{"formula": "Ni5Rh4Co2", "sg": "#2", "xc": "DFT (r2SCAN)", "calculated band gap [eV]": 0.00}
{"formula": "ordered Cs0.5Na0.5Br", "sg": "#129", "case": "+0.75% biaxial strain parallel to (001)", "xc": "N12-SX", "calculated band gap [eV]": 5.02}
{"formula": "SrAg4Zn", "sg": "P-6m2", "case": "+2% biaxial strain in the (0001) plane", "xc": "HISS", "calculated band gap [eV]": 0.00}
{"formula": "TlAlAg2S4", "sg": "#82", "xc": "hybrid DFT (HSE06)", "calculated band gap [eV]": 1.57}
{"formula": "Ge4SiC", "sg": "#156", "case": "pressurized to 15 GPa", "xc": "GFN1-xTB (tight binding)", "calculated band gap [eV]": 0.00}
{"formula": "CuAu5Ag4", "sg": "#10", "xc": "hybrid DFT (HSE06)", "calculated band gap [eV]": 0.00}
{"formula": "ordered In0.5Al0.5P0.5Sb0.5", "sg": "#11", "case": "+1% biaxial strain parallel to (001)", "xc": "DFT-PBEsol", "calculated band gap [eV]": 0.00}
{"formula": "monoclinic benzene (C6H6)", "case": "pressurized to 1.5 GPa", "xc": "HSE06+D3", "calculated band gap [eV]": 5.15}
{"formula": "Ba2TiSnO6", "sg": "P4/mmm", "case": "+3.6% shear strain between [001] and [110]", "xc": "WC", "calculated band gap [eV]": 2.31}
{"formula": "Ag2CdSiSe3Te", "sg": "Cm", "xc": "WC", "remark": "doubtful: the gap is so narrow that the bands may be crossed or inverted", "calculated band gap [eV]": 0.14}
{"formula": "Zn2Pb3SeTe4", "sg": "#160", "xc": "DFT-PBEsol", "calculated band gap [eV]": 0.00}
{"formula": "CHBr3", "sg": "#173", "case": "pressurized to 3 GPa", "xc": "DD-r2SCANH", "calculated band gap [eV]": 5.95}
{"formula": "C6H11AuCl2S3", "sg": "#19", "case": "+2% [001] uniaxial strain", "xc": "HSE06+D3", "calculated band gap [eV]": 4.65}
{"formula": "Ti8SiGeC4S2", "sg": "Imm2", "case": "at 4 GPa", "xc": "DFT (r2SCAN)", "calculated band gap [eV]": 0.00}
{"formula": "Sn6AuAg2Ni3Pd3", "sg": "#146", "case": "+2% biaxial strain parallel to (10-10)", "xc": "DFT-PBEsol", "calculated band gap [eV]": 0.00}
{"formula": "Cd2GeSiN4", "sg": "I-42m", "xc": "DFT (r2SCAN)", "calculated band gap [eV]": 0.79}
{"formula": "ordered YAs0.5Sb0.5", "sg": "#156", "case": "pressurized to 1.5 GPa", "xc": "N12-SX", "calculated band gap [eV]": 0.00}
{"formula": "scheelite calcium wolframate", "case": "-3% [001] uniaxial strain", "xc": "evGW0@r2SCAN", "calculated band gap [eV]": 6.54}
{"formula": "C10H12N2", "sg": "P21/c", "case": "at 1 GPa", "xc": "HSE06+D3(BJ)", "calculated band gap [eV]": 4.93}
{"formula": "Sc3Te2S2", "sg": "#12", "xc": "DFT (LDA)", "calculated band gap [eV]": 0.00}
{"formula": "Al4CuIr3", "sg": "#123", "xc": "DFT-PBEsol", "calculated band gap [eV]": 0.00}
{"formula": "Cr4ZrSe8", "sg": "P-3m1", "case": "spins ferromagnetic", "xc": "vdW-DF2", "calculated band gap [eV]": 0.00}
{"formula": "ordered Ge0.2Sn0.8S0.4Te0.6", "sg": "#139", "xc": "HSEsol", "calculated band gap [eV]": 0.00}
{"formula": "Sn2K2O5", "sg": "#12", "xc": "hybrid DFT (HSE06)", "calculated band gap [eV]": 2.92}
{"formula": "AlCuW", "sg": "#74", "xc": "HSE12s", "calculated band gap [eV]": 0.00}
{"formula": "SnCuAu2Te4", "sg": "#121", "xc": "HSE12", "calculated band gap [eV]": 0.00}
{"formula": "SnPtSe3", "sg": "#12", "case": "fixed PdSnSe3 cell", "xc": "vdW-DF", "calculated band gap [eV]": 0.81}
{"formula": "copper germanium sulphide (Cu2GeS3)", "sg": "#44", "xc": "r2SCAN+D3(BJ)", "calculated band gap [eV]": 0.00, "measured": "Cu2GeS3 (Cc): band gap = 1.59 eV (exciton photoluminescence)"}
{"formula": "Sn2Hg2S3Te", "sg": "R3m", "xc": "hybrid DFT (HSE06)", "calculated band gap [eV]": 0.91}
{"formula": "C10H4Br2N4S4", "sg": "#14", "xc": "HSE06+D3(BJ)", "calculated band gap [eV]": 2.00}
{"formula": "CuSr2F6", "sg": "#64", "xc": "hybrid DFT (HSE06)", "calculated band gap [eV]": 5.49}
{"formula": "LiZrIrSi", "sg": "F-43m", "xc": "HSEsol", "calculated band gap [eV]": 2.13}